First-principles data

compound & symmetry & case & method & remark & result & lab value \\
\hline
cubic antiperovskite Li$_3$HS & - & - & hybrid DFT (HSE06) & - & calculated bandgap energy 5.22 eV & - \\
LiMg$_2$InS$_4$ & P2/m & - & DFT (r2SCAN) & - & mean atomic volume 18.1 A^3/atom & - \\
BiTe2 & P4/nmm & - & r2SCAN+rVV10 & - & bandwidth of hyperbolic dispersion 0.44 eV; chroma C* 3; L* 84; redness (a*) 2; b* value -2; smallest principal value of ħω_p 2.16 eV & - \\
CuAlBr4 & P-42c & - & DFT (r2SCAN) & - & mean atomic volume 29.4 A^3/atom & volume = 29.04 Å³/atom (293 K, diffraction) \\
LiRh$_2$In & Fm$\bar{3}$m & - & DFT (r2SCAN) & - & mean atomic volume 14.8 A^3/atom & - \\
NbWMoRe & F$\bar{4}$3m & - & rev-vdW-DF2 & - & calculated density 14.58 g/cm3; energy relative to competing phases -3 meV atom⁻¹; density of states at the Fermi energy 0.38 per eV per atom & - \\
AlBS4 & C2/m & - & DFT (r2SCAN) & - & magnetization M 0.00 μ_B/atom & - \\
NaAu4Al4 & I422 & - & DFT (PBEsol) & - & magnetization M 0.00 μ_B/atom & - \\
KCu$_4$As$_2$ & R$\bar{3}$m & - & DFT (r2SCAN) & - & mean atomic volume 17.8 A^3/atom & - \\
LiMnSb & P6$_3$mc & - & r2SCAN+rVV10 & - & electron density-of-states effective mass 1.30 m_0; lightest principal electron mass 0.60 m_0; heaviest principal electron mass 1.03 m_0; vertical energy gap from the conduction band edge to the next band up 0.15 eV; DOS effective mass m$_d$* for holes 3.39 m_0; minimum eigenvalue of the hole effective-mass tensor 0.65 m_0 & - \\
InAl2As3 & Imm2 & - & r2SCAN+rVV10 & without LO-TO splitting & highest optical phonon frequency at Γ 359 cm-1 & - \\
Ba$_7$HgTe$_6$ & C2/m & - & DFT (PBE) & - & mean atomic volume 44.1 A^3/atom & - \\
La4NiN4 & I4/mmm & element: Ni & r2SCAN, with a core hole & - & average Ni 2p3/2 core-electron binding energy (CEBE) in the core-hole approach 852.06 eV; site-to-site spread in Ni 2p3/2 binding energy (max − min) 0.00 eV & - \\
Fe$_2$AlSi & Fm$\bar{3}$m & - & DFT (r2SCAN) & - & bandwidth of hyperbolic dispersion 0.00 eV; chroma C* 6; L* 75; redness (a*) -3; b* value 5; smallest principal value of ħω_p 5.32 eV & - \\
(201)-oriented TaNiB$_2$ surface & Pnma & spin-restricted & DFT (r2SCAN) & - & E$_{vac}$ − E$_F$ 4.77 eV & - \\
Cs2NbO3Cl & P4mm & - & r2SCAN+rVV10 & - & calculated density 4.78 g/cm3; cohesive energy 5.19 eV per atom & - \\
cubic perovskite cesium tin iodide & - & - & r2SCAN+rVV10 & - & calculated density 4.51 g/cm3; energy relative to competing phases 27 meV atom⁻¹; cohesive energy 2.76 eV per atom & - \\
Hg$_3$Se$_2$Cl$_2$ & I2$_1$3 & - & DFT (r2SCAN) & without LO-TO splitting & highest optical phonon frequency at Γ 220 cm-1 & - \\
KGe$_5$P$_7$ & Pmc2$_1$ & - & a learned potential, harmonic, on a structure that the potential relaxed and DFT didn't & - & frequency of the softest zone-centre optic mode with a machine-learning interatomic potential (negative when imaginary) 49 cm-1; MLIP highest zone-center phonon frequency without the non-analytical correction 439 cm-1; phonon ω$_{min}$ over cell-doubling q (ML potential, < 0 if imaginary) 10 cm-1; most negative phonon frequency (MLIP, 0 if no imaginary modes) 0 cm-1; upper limit of the phonon spectrum predicted by an ML potential 439 cm-1; MLIP-predicted mean phonon wavenumber 239 cm-1 & - \\
Na$_3$SrAu & P4mm & - & r2SCAN+rVV10 & - & magnetization M 0.00 μ_B/atom & - \\
HgPdPt3S5 & C2 & - & r2SCAN+rVV10 & - & formation energy per atom -0.44 eV per atom & - \\
B2 ZrRu & - & - & DFT (PBEsol) & - & product λ⟨ω²⟩ of EPC constant and mean square phonon frequency 82 meV²; Allen–Dynes logarithmic average frequency 20.7 meV & - \\
Sr$_3$Ta$_2$O$_8$ & Pm & - & DFT (r2SCAN) & without LO-TO splitting & highest optical phonon frequency at Γ 797 cm-1 & - \\
stishovite (silica) & - & - & hybrid DFT (HSE06) & - & formation energy per atom -2.75 eV per atom & formation enthalpy = -874.4 kJ/mol, or -3.0207 eV/atom (stishovite, 298 K) \\